## Hg₂Si₃S₈ (space group P-4)
r2SCAN+rVV10 results
atomic volume: 22.8 Å^3/atom

## SmNiGe₃ (space group Cmmm)
r²SCAN results
atomic volume: 18.3 Å^3/atom

## chalcopyrite CdGeAs2 (space group I-42d)
r²SCAN results
atomic volume: 25.3 Å^3/atom

## Nb2BSe (space group P63/mmc)
r²SCAN results
atomic volume: 15.2 Å^3/atom

## Nb₄VBeZn₂ (space group I4/mcm)
r²SCAN results
atomic volume: 15.4 Å^3/atom

## palladium diphosphide (space group C2/c)
r2SCAN+rVV10 results
atomic volume: 16.7 Å^3/atom

## zirconium nickel stannide half-Heusler
r2SCAN+rVV10 results
atomic volume: 18.9 Å^3/atom
experiment: volume 18.91 Å³/atom (diffraction)

## Na₁₂Sr₂Ca(CN₂)₉ (space group P-3m1)
r²SCAN results
atomic volume: 13.5 Å^3/atom